Simulation summary

According to r2SCAN+rVV10, a (010)-oriented Tl₂CuVSe₄ surface in Fddd, orthorhombic has a surface energy of 0.29 J/m².
According to r²SCAN, SrMgHf₂S₆ in C2/m, monoclinic has a net magnetic moment of 0.00 μB per atom.
At the r2SCAN+D4 level, SbI3Br2Cl6 in P-1 shows a net magnetic moment of 0.00 μB per atom.
At the r2SCANh level, Ag₁₅AuB₁₆O₃₂ in P1, triclinic shows a density of 4.48 g/cm³.
At the r²SCAN level, CaTeO₄ in P2/c, monoclinic shows a formation energy of -1.93 eV per atom.
At the r2SCAN+rVV10 level, Ti(SO₄)(SeO₃) in P-3, trigonal shows a volume of 13.0 Å³ per atom.
At the r²SCAN level, Ag₃Nb₄O₁₂ in R-3, rhombohedral shows a share of the equilibrium shape on its main form of face of 47 %, an elongation of the equilibrium shape of 1 and a formation energy of a 5 nm particle of -2.076 eV per atom.
According to r²SCAN, Nb₃Ag in P4/nmm, tetragonal has a formation energy of 0.08 eV per atom.
According to r²SCAN, Ho₃Sb₅O₁₂ in I-43m, cubic has a density of 6.95 g/cm³ and an energy above competing phases of -44 meV/atom.
According to r²SCAN, an interstitial H atom in LaMgIn in P-62m, hexagonal has a binding energy of one added H atom of 0.24 eV, a volume that one added H atom takes up of 0.9 Å³ and a change of the cell's net moment with one H atom added of 0.00 μB.
According to r²SCAN, Sc₂(NH₂)F₅ in C2, monoclinic has a hole self-trapping energy of 1.68 eV and a depth of the self-trapped hole's level of 3.65 eV.
According to HSE06, cubic Co₃O₄ has a largest atomic moment of 2.48 μB, a magnetisation of 0.00 T and a lead of parallel spins over the best other order of -9 meV per magnetic atom. As measured, Co3O4 (Fd-3m) has an ordered moment of 3.26 μB (spinel, for Co, 4.2 K, Co2+ on tetrahedral A sites).
At the PBEsol level, a (100)-oriented Pt₃Bi₂Sb surface in Cmcm, orthorhombic shows a work function of 4.45 eV.
At the r2SCAN+rVV10 level, reedmergnerite (NaSi₃BO₈) shows a volume of 11.3 Å³ per atom. When it is measured, the volume is 11.33 Å³/atom (diffraction).
At the r2SCAN+rVV10 level, ZrSeS in P3m1, trigonal shows a density of 4.61 g/cm³, an energy above competing phases of 0 meV/atom and a cohesive energy of 5.58 eV/atom.
At the r²SCAN level, the (-212) surface of Lu12Zr10GeSiO42 in P1 shows a surface energy of 1.01 J/m².